Simulation summary

At the DFT (r2SCAN) level, the (11-20) facet of EuAl2Ge2 [P-3m1, trigonal] (4.2 Å film) shows a largest on-site spin moment of 6.918 μ_B. According to optB88-vdW+U, a S dopant on a Br site (S_Br) (site 2 of 2) in FeZrBr6 [C2/m, monoclinic] (1 in 24) (remark: doubtful: the run may have ended in a false, metastable or unconverged electronic or spin state) has a largest on-site spin moment of 3.663 μ_B. At the HSE12s level, 1T-VS2 shows a largest on-site spin moment of 1.277 μ_B. According to r²SCAN+D3(BJ)-ATM, neutral antisite Mo on the Cu sublattice (Mo_Cu) in Cu6MoO8 [Pm-3, cubic] (30-atom cell) (remark: doubtful) has a largest on-site spin moment of 1.297 μ_B. At the EV93 level, cubic perovskite TlMnCl3 [Pm-3m] shows a largest on-site spin moment of 4.403 μ_B. Experimentally, TlMnCl3 (phase not stated) has an ordered moment of 4.7 μB (for Mn, 77 K). At the hybrid DFT (HSE06) level, CuV2O6 [P-1] shows a largest on-site spin moment of 0.733 μ_B. Experiment gives it an ordered moment of 0.7 μB (triclinic, for Cu, 0 K, powder neutron diffraction with NMR extrapolation). At the DFT (r2SCAN) level, the (100) surface of CaVAs2O8 [C2/m] (12.0 Å film) shows a largest on-site spin moment of 0.190 μ_B. At the DFT-PBEsol level, Ba2MnO3 [C2/c, monoclinic] (remark: not the ground state) shows a largest on-site spin moment of 3.776 μ_B. According to DFT (LDA), the neutral N vacancy (V_N) in RbC2N2I3 [Pmmn, orthorhombic] (32-atom cell) (remark: doubtful: differences from other cells or methods may come from unequal k-meshes, smearings or other settings) has a largest on-site spin moment of 0.540 μ_B. At the hybrid DFT (HSE06) level, a Co dopant on a Sn site (Co_Sn) in rocksalt SnSe [Fm-3m, cubic] (3.7% Co) shows a largest on-site spin moment of 2.572 μ_B. According to vdW-DF-cx, Sr6V4AsO15 [R3m, rhombohedral] has a largest on-site spin moment of 0.648 μ_B. At the hybrid DFT (HSE06) level, the (11-20) facet of LaFe [R-3m, rhombohedral] (5.9 Å film) (remark: doubtful: the result may owe much to the strain of another method's geometry) shows a largest on-site spin moment of 2.496 μ_B. At the DFT (LDA) level, NaCu2H2Se2O10 [C2/m, monoclinic] shows a largest on-site spin moment of 0.270 μ_B. According to HLE16, a Bi dopant on a Te site (Bi_Te) (next to 1 Cd, 1 Hg and 2 Mg) in Mg2CdHgTe4 [Amm2, orthorhombic] (1 in 16) has a largest on-site spin moment of 0.405 μ_B. At the hybrid DFT (HSE06) level, a Si dopant on an As site (Si_As) in Rb2SrCaAs2 [P-4m2, tetragonal] (1 in 8) (remark: doubtful: differences from other cells or methods may come from unequal k-meshes, smearings or other settings) shows a largest on-site spin moment of 0.200 μ_B. According to hybrid DFT (HSE06), the (100) facet of BaSrRu2O6 [I-42m, tetragonal] (5.6 Å film) has a largest on-site spin moment of 1.158 μ_B. According to SCAN+rVV10, KNaSmNbO5 [P4/nmm, tetragonal] has a largest on-site spin moment of 4.961 μ_B. According to r²SCAN+D3(BJ)-ATM, Ba2LaRuO6 [P-1, triclinic] (remark: not the ground state) has a largest on-site spin moment of 1.816 μ_B. Measurements on it find an ordered moment of 1.96 μB (powder, for Ru, neutron diffraction). According to r²SCAN+rVV10, β-RbCrCl3 [C2/m, monoclinic] (remark: not the ground state) has a largest on-site spin moment of 3.588 μ_B. At the LDA (VWN) level, the (0001) facet of rhombohedral NdOF (6.5 Å film) shows a largest on-site spin moment of 3.010 μ_B. According to DFT (r2SCAN), KCeSiS4 [P21/m, monoclinic] has a largest on-site spin moment of 0.989 μ_B. According to BLYP, a Ru dopant on a Ta site (Ru_Ta) (site 1 of 2) in triclinic BiTaO4 (1 in 4) (remark: doubtful: differences from other cells or methods may come from unequal k-meshes, smearings or other settings) has a largest on-site spin moment of 1.712 μ_B. According to r²SCAN+rVV10, a Rh dopant on an Ag site (Rh_Ag) in delafossite AgInO2 [R-3m, rhombohedral] (1 in 7) (remark: doubtful: differences from other cells or methods may come from unequal k-meshes, smearings or other settings) has a largest on-site spin moment of 1.427 μ_B. At the hybrid DFT (HSE06) level, the (100) facet of FeSeO4 [Pmn21, orthorhombic] (11.9 Å film) (remark: not the ground state) shows a largest on-site spin moment of 3.584 μ_B.